First-principles data

BaLaNiSbO$_6$ (space group Cm, no. 8)
functional: DFT-PBEsol
mean distance from the Sb site to its 6 nearest neighbours: 2.005 Å

TaIr$_2$In (space group P4/mmm, no. 123)
functional: DFT-PBEsol
density: 17.26 g/cm³
mean distance to the nearest neighbour: 2.761 Å
lattice constant a: 3.333 Å
lattice constant c: 5.892 Å
mean distance from the Ir site to its 9 nearest neighbours: 2.783 Å

Li$_7$Pt$_2$ (space group P$\bar{3}$1m, no. 162)
functional: MACE-MPA-0 (machine-learned potential)
elastic constant C44: 7.61 GPa
Poisson's ratio (Hill average): 0.379
longitudinal speed of sound in a polycrystal: 3.105 km/s
transverse speed of sound in a polycrystal: 1.373 km/s
elastic Debye temperature: 183.8 K

Sr$_3$Cu$_2$Fe$_2$O$_5$S$_2$ (space group I4/mmm, no. 139), -1% (001) biaxial strain
functional: DFT-r2SCAN
strain normal to the (001) plane: 0.992 %

CsMnVF6 (space group P312)
functional: DFT-r2SCAN
volume: 18.7 Å³ per atom

SrMg$_2$Ta$_2$O$_8$ (space group R3m, no. 160)
functional: PBEsol+U
calculated smallest direct gap: 3.369 eV

MgGeO$_3$ ilmenite
functional: DFT-r2SCAN
mean electron effective mass: 0.36 electron masses

Cu5Ni3 (space group Cmmm)
functional: DFT (LDA)
density of states within about 0.2 eV of the Fermi level: 0.935 states/eV per atom

BaMoBiO$_6$ (space group P312, no. 149)
functional: DFT-PBEsol
volume: 16.5 Å³ per atom

PbV$_2$O$_6$ (space group P$\bar{3}$1m, no. 162)
functional: TASK
calculated band gap: 0.49 eV
expt.: PbV2O6 (Pnma): band gap 2.6 eV

PuAl (space group P4/mmm, no. 123)
functional: DFT-r2SCAN
density of states within about 0.4 eV of the Fermi level: 1.766 states/eV per atom
spin polarisation near the Fermi level: 70.29 %
largest spin moment on one atom: 5.196 μB

Co$_2$NiAl$_3$ (space group P3m1, no. 156)
functional: SevenNet-0 (machine-learned potential)
bulk modulus: 134 GPa

T1-Mo$_5$Si$_3$
functional: DFT-PBEsol
calculated band gap: 0.00 eV
expt.: band gap 0 eV (metallic, no gap)

La$_4$PTe$_2$Se (space group P2/m, no. 10), lattice parameters set to La$_4$PTe$_2$S values
functional: DFT-r2SCAN
mean distance to the nearest neighbour: 3.032 Å
mean distance from the Se site to its 6 nearest neighbours: 3.029 Å

Sn$_3$Se$_3$S$_2$Te (space group Cm, no. 8)
functional: r2SCAN+D3(BJ)
formation energy: -0.41 eV per atom

marcasite FeS2 (space group Pnnm)
functional: DFT-r2SCAN
volume: 13.5 Å³ per atom
expt.: volume 13.61 Å³/atom (diffraction)

PbZrTi$_2$O$_7$ (space group P2$_1$/m, no. 11), lattice parameters set to PbHf$_2$ZrO$_7$ values
functional: DFT-r2SCAN
hole mass (harmonic mean over directions): 1.985 m_e

Hf$_3$S$_2$Te$_4$ (space group P3m1, no. 156)
functional: rev-vdW-DF2
volume: 27.2 Å³ per atom

Ga$_3$AlBAs$_5$ (space group R3m, no. 160)
functional: DFT-r2SCAN
density: 4.912 g/cm³
mean distance to the nearest neighbour: 2.337 Å
lattice constant a: 3.897 Å
lattice constant c: 47.92 Å
mean distance from the As site to its first shell of neighbours: 2.387 Å

Co$_6$InGa$_3$Al$_2$ (space group Cm, no. 8)
functional: DFT (LDA)
density of states within about 0.4 eV of the Fermi level: 0.619 states/eV per atom

Mg6InAl (space group P4/mmm)
functional: mBEEF
remark: doubtful: it includes the strain energy of another functional's geometry
formation energy: -0.05 eV per atom

Ti3Ir2NiGa2Si (space group Amm2)
functional: DFT-r2SCAN
formation energy: -0.83 eV per atom

Ta$_3$Cr$_2$ (space group I4/mmm, no. 139), +2.4% (001) biaxial strain
functional: PET-OMat-S (machine-learned potential)
volume: 16.0 Å³ per atom

ZrW$_2$TaSi$_4$ (space group C2/m, no. 12)
functional: PET-OMat-S (machine-learned potential)
remark: without LO-TO splitting
highest zone-center phonon frequency: 391 cm⁻¹